Calculated properties

Hf2SnS6 [P-3m1], neutral point defect V_S (site 1 of 3), 36-site supercell by r²SCAN+D3(BJ) (remark: doubtful: the moment doesn't fit the electron count, so bands are partly filled on this k-mesh) => theoretical largest spacing between adjacent energy levels near the Fermi level 0.657 eV, theoretical E_gap (HOMO-LUMO) 0.000 eV
rock-salt ScS by BLYP => formation energy per atom -1.9 eV per atom; vs experiment: formation enthalpy = -413 kJ/mol (powder, 298 K, mass-loss Knudsen effusion)